r²SCAN predicts that Li3BrICl in Cc (+1.5% biaxial strain in the (100) plane) has an ε(0) of 5.0. MS1 predicts that GeO4Ti in I4_1/a has a V/N of 9.5 Å³/atom. r2SCAN+SOC gives Zn in R-3m a ρλ figure of merit for basal-plane transport of 9.284 10⁻¹⁶ Ω m² and a ρλ product along [001] of 8.382 10⁻¹⁶ Ω m². SCAN gives AuCu3Li2 in P4/mmm (remark: doubtful: it includes the strain energy of another functional's geometry) a formation energy of -0.03 eV/atom. r²SCAN gives Al4CuIr5 in P4/mmm a formation energy of -0.82 eV/atom. PBEsol predicts that CaPdAg in Imma has a DOS within ~0.2 eV of EF of 0.330 states/eV per atom, an isotropic shear modulus μ (Hill approximation) of 36.53 GPa, a Young's modulus (Voigt–Reuss–Hill average) of 96.26 GPa, a polarization-averaged intraband plasma energy of 4.542 eV, a ⟨ρλ⟩ (orientational average) of 17.03 10⁻¹⁶ Ω m² and a Hill-averaged Poisson ratio of 0.318. WC gives scheelite-type ScVO4 in I41/a (+0.75% biaxial strain in the (001) plane) an E(ε) − E(0) of 1.199 meV per atom and a direction-averaged in-plane stress σip (positive for tension) of 2.466 GPa. PET-OMAD-S+D3(BJ) (machine-learned potential) gives In2N3Sc in Cmc2_1 a B0 of 143 GPa. PBEsol gives Al4BP5 in R3m (on the lattice of Al4BAs5) (remark: without LO-TO splitting) an ω_max(Γ) of 648 cm-1. MACE-MPA-0+D3(BJ) (machine-learned potential) predicts that Ga3HfIr3Mg3Ti2 in Imm2 has a formation energy of -0.57 eV/atom. MACE-MPA-0 (machine-learned potential) gives AuCa2O6Sc in Fm-3m (remark: without LO-TO splitting) an ω_max(Γ) of 762 cm-1. PBEsol gives Ag4Ga4Sc3Zr in C2/m an aggregate compressional wave velocity VP of 4.824 km/s, a shear sound speed (polycrystalline) of 2.673 km/s and a Debye temperature from elastic wave velocities of 339.1 K. HSE06 predicts that ordered Ga0.5Al0.5N in P4/nmm (at 2.5 GPa) has a theoretical Eg of 3.47 eV. PET-OMAD-S+D3(BJ) (machine-learned potential) gives HgTe in F-43m (+2% uniaxial strain along [111]) a lowest optical-branch frequency at the BZ center (negative for an imaginary mode) of 117.2 cm-1. PBEsol+SOC predicts that ordered Sn0.375Si0.375Ge0.25 in Cm (remark: doubtful: it includes the strain energy of another functional's geometry) has a formation energy of 0.13 eV/atom. r²SCAN gives Al2GaP3 in P3m1 (at 2 GPa) a relative volume change of -2.104 %. PBEsol gives Hg7STe6 in R-3m a V/N of 26.0 Å³/atom. optB88-vdW predicts that BaP2Ti in C2/m has a V/N of 23.0 Å³/atom. HSE06 predicts that ordered ZnSe0.5Te0.5 in I-42d has an average electron effective mass of 0.12 mₑ. PBEsol predicts that CNP2Ta4 in P-3m1 has a DOS within ~0.2 eV of EF of 0.466 states/eV per atom, an isotropic shear modulus μ (Hill approximation) of 124.9 GPa, a Young's modulus (Voigt–Reuss–Hill average) of 321.0 GPa, a stiffness matrix element C11 of 360.2 GPa, a stiffness matrix element C12 of 130.7 GPa and a stiffness matrix element C13 of 222.7 GPa. PBEsol+SOC gives CoGeIrMn in F-43m a DOS within ~0.2 eV of EF of 0.291 states/eV per atom, a largest atomic spin magnetic moment of 3.284 μ_B and a largest orbital moment magnitude on any atom of 0.058 μ_B. r²SCAN gives GaAl2N2P in P3m1 (-2.25% uniaxial strain along [11-20]) a length of lattice vector a of 3.355 angstrom, a length of lattice vector c of 8.457 angstrom, a calculated density of 3.738 g/cm^3, a mean NN distance of 1.984 angstrom, a shortest Ga nearest-neighbour distance of 1.963 angstrom and a maximum first-shell Ga–neighbour separation r_max of 2.032 angstrom. PBEsol gives La2O5Sr3Te in P4/mmm a V/N of 21.8 Å³/atom. Experimentally, HgO2 (Pbca) at ambient pressure has a volume of 14.62 Å³/atom (diffraction). r²SCAN gives HgO2 in Pa-3 (at 10 GPa) a V/N of 12.7 Å³/atom. r²SCAN predicts that AsSiTa in P4/nmm has a formation energy of -0.55 eV/atom. r²SCAN gives Sr4MgAsP7 in Cm a highest Γ-point phonon frequency of the simulation cell of 481.0 cm-1 and an alloy formation enthalpy from the Cm parent compounds Sr5AsP7 and Mg5AsP7 of 4.595 meV per atom. r²SCAN predicts that ordered Cd0.25Zn0.5Hg0.25Se0.25Te0.75 in Cm has an average electron effective mass of 0.07 mₑ. Experimentally, unstrained FeGe2 (tetragonal, I4/mcm) has a density of 7.7 g/cm³. Experimentally, unstrained FeGe2 (C16 type, I4/mcm) has a = 5.911, c = 5.001 Å. r²SCAN gives CuAl2-type FeGe2 (+0.8% biaxial strain in the (110) plane) a length of lattice vector a of 5.946 angstrom, a length of lattice vector c of 4.948 angstrom, a calculated density of 7.637 g/cm^3, a mean NN distance of 2.537 angstrom, a shortest Fe nearest-neighbour distance of 2.474 angstrom and a maximum first-shell Fe–neighbour separation r_max of 2.574 angstrom. LDA predicts that AuInO4Ra2 in P4/mmm (+1.5% biaxial strain in the (110) plane) has a theoretical Eg of 0.84 eV. PBEsol gives Hg2OS in Cm a formation energy of -0.20 eV/atom. r²SCAN predicts that GaGeSb in R-3m (remark: metallic, and in good metals electrons carry most of the heat; the lattice part leaves out scattering by electrons, so may be too high) has a lowest optical-branch frequency at the BZ center (negative for an imaginary mode) of 43.75 cm-1, a directionally averaged lattice thermal conductivity κL at room temperature of 21.98 W/m-K, a κL perpendicular to c at room temperature of 23.38 W/m-K, a κL along the c axis at room temperature of 19.19 W/m-K and an orientation-averaged phonon thermal conductivity at room temperature for isotopically pure material of 23.02 W/m-K. r²SCAN gives AgCrNi2 in P4/mmm a V/N of 12.3 Å³/atom.